DFT results

Crystal & Symmetry & System & lab value & Theory & Volume [Å³/atom] \\
\hline
SnS & P213 & - & SnS (Pnma): volume = 24.19 Å³/atom (diffraction) & r2SCAN & 27.6 \\
TlAlI₄ & I4̄2m & - & - & PBE & 48.4 \\
skutterudite BaRu₄Sb₁₂ & - & - & - & r2SCAN & 24.3 \\
Na₆BiH₂Cl & Pmn2₁ & - & - & r2SCAN+rVV10 & 20.6 \\
KZn₄As₃ & R3m & - & - & r2SCAN+rVV10 & 21.7 \\
MgMn₂Ge & Cmcm & - & - & r2SCAN & 15.8 \\
Hg₃Au₂S₄ & Ccce & - & - & r2SCAN+rVV10 & 25.1 \\
Mg3Nb6O11 & P-3m1 & - & volume = 11.80 Å³/atom (diffraction) & r2SCAN & 11.8 \\
MgTaNb & Cmme & - & - & r2SCAN & 18.9 \\
PdPoF₄ & C2 & - & - & r2SCAN+rVV10 & 14.0 \\
rubidium tungstate (Rb₂WO₄) & P3̄m1 & - & Rb2WO4 (C2/m): volume = 20.38 Å³/atom (diffraction) & PBE & 22.6 \\
cubic Laves phase NaAu₂ & - & - & volume = 20.16 Å³/atom (diffraction) & r2SCAN & 20.1 \\
CsTlMnO3 & P21/m & - & - & r2SCAN+U & 22.5 \\
Pb₄SeBr₆ & Imm2 & - & - & r2SCAN+rVV10 & 30.6 \\
FeB-type titanium monosilicide & Pnma & - & - & PBE & 14.9 \\
CuRh₂O₆ & Pnnm & non-spin-polarized & - & r2SCAN & 10.0 \\